hybrid DFT (HSE06) run on Al2W2O7 in C2/m, monoclinic, under 2.5 GPa (remark: doubtful: it relaxed to a cell whose proportions differ from the given one's by over 8%) finished: volume = 11 Å³ per atom
DFT (r2SCAN) run on Mg5Ag6Ga in Immm finished: volume = 18 Å³ per atom
hybrid DFT (HSE06) run on Pt2Ga2Sn in P-3m1 finished: volume = 18 Å³ per atom
DFT-PBEsol run on ZrAu3 in Pmmn, orthorhombic, under biaxial strain of +1.5% in the (010) plane finished: volume = 18 Å³ per atom
SevenNet-l3i5 (machine-learned potential) run on LiLa2RuO6 in C2/m, -3.6% biaxial strain in the (001) plane finished: volume = 12 Å³ per atom; vs measured: unstrained LiLa2RuO6 (P21/c): volume = 12.20 Å³/atom (diffraction)
DFT (r2SCAN) run on Ti2RuNi2Si5 in I4mm, tetragonal, I4mm configuration, 56% heteroatomic pairs finished: volume = 13 Å³ per atom
DFT (r2SCAN) run on Ti3VC3N in R3m, rhombohedral finished: volume = 10 Å³ per atom
DFT (r2SCAN) run on CdMg5Se6 in P3m1, trigonal finished: volume = 27 Å³ per atom
DFT-PBEsol run on Ga6In2N in Fm-3m, cubic finished: volume = 19 Å³ per atom
SevenNet-0 (machine-learned potential) run on Rh3Co13 in Cmm2, orthorhombic, under biaxial strain of -2% in the (010) plane finished: volume = 11 Å³ per atom
EAM (force field) run on Co3Ag2Cu2 in C2/m, monoclinic finished: volume = 13 Å³ per atom
DFT (r2SCAN) run on Ta4TiVFe2 in P4/mmm finished: volume = 15 Å³ per atom
DFT-PBEsol run on Ba6AlSnSb in P-6 finished: volume = 41 Å³ per atom
DFT (r2SCAN) run on Co5Al in P-62m, at 2 GPa (remark: doubtful) finished: volume = 11 Å³ per atom
DFT-PBEsol run on Co7Fe in Imm2, orthorhombic finished: volume = 10 Å³ per atom
BLYP run on rock-salt TaC, under uniaxial strain of -0.8% in the [110] direction finished: volume = 12 Å³ per atom; vs measured: unstrained TaC (Fm-3m): volume = 11.04 Å³/atom (diffraction)